We ran GGA-PBE on Mg4CoO5 (space group Immm) and found that its mean atomic volume is 10 A^3/atom.

When MoTiNH (space group R3m) is calculated with GGA-PBE, the mean atomic volume is 9 A^3/atom.

We ran GGA-PBE on gallium monophosphide and found that its mean atomic volume is 21 A^3/atom. As measured, it has a volume of 20.24 Å³/atom (diffraction).

We ran GGA-PBEsol on NbTaP2 (space group Pc) and found that its mean atomic volume is 16 A^3/atom.

When GaScO3 (space group C2/m) is calculated with MACE-MPA-0 (machine-learned potential), the mean atomic volume is 12 A^3/atom.

When AlB2-type molybdenum diboride is calculated with PET-MAD-S 1.6 (machine-learned potential), the mean atomic volume is 9 A^3/atom. Measurements on MoB2 (P6/mmm) find a volume of 8.27 Å³/atom (diffraction).

When GaAlInScN4 (space group Imma) is calculated with GGA-PBEsol, the mean atomic volume is 10 A^3/atom.

When GaAl2InSc4N8 (space group P2/m) is calculated with r²SCAN, the mean atomic volume is 11 A^3/atom.